Simulation summary

crystal	space group	system	method	volume [Å3/atom]	observed
zinc-blende InP	F-43m	-	PBE+SOC	26	volume 25.41 Å³/atom (diffraction)
galena (PbS)	Fm-3m	at 2 GPa	SCAN	26	PbS (Fm-3m) at ambient pressure: volume 26.15 Å³/atom (diffraction)
Ta2O5	Pmmn	-	SevenNet-l3i5 (machine-learned potential)	14	Ta2O5 (Pmmm): volume 12.73 Å³/atom (diffraction)
TiZrMgBaO6	F-43m	-	PBEsol	13	-
SnSi2O6	C222	-	PBE	17	-
SnHfO4	P-4m2	-	SevenNet-l3i5 (machine-learned potential)	12	-
ZnBeO2	P3m1	-	PET-MAD-S 1.6 (machine-learned potential)	9	-
w-BN	P63mc	+1.6% biaxial strain in the (11-20) plane	PBE	6	unstrained BN (F-43m): volume 5.91 Å³/atom (diffraction)
Al2BN3	P3m1	at 8 GPa	PET-OMat-S (machine-learned potential)	9	-
B2 NiAl	Pm-3m	-	PBEsol	12	volume 11.96 Å³/atom (diffraction)
Nb3Co3C	Fd-3m	-	PBE	13	-
Mo3WSe3Te5	P3m1	-	rev-vdW-DF2	23	-
PbGeSi2O8	Pm	-	PET-OMAD-S+D3(BJ) (machine-learned potential)	10	-
AlAuO2	R-3m	started as R-3m	PBEsol	11	-
Al3GaSb2As2	Pm	+2% uniaxial strain along [010]	PET-OMat-S (machine-learned potential)	27	-
Ru2WZr3Si3	Amm2	+0.5% biaxial strain in the (100) plane	PBE	16	-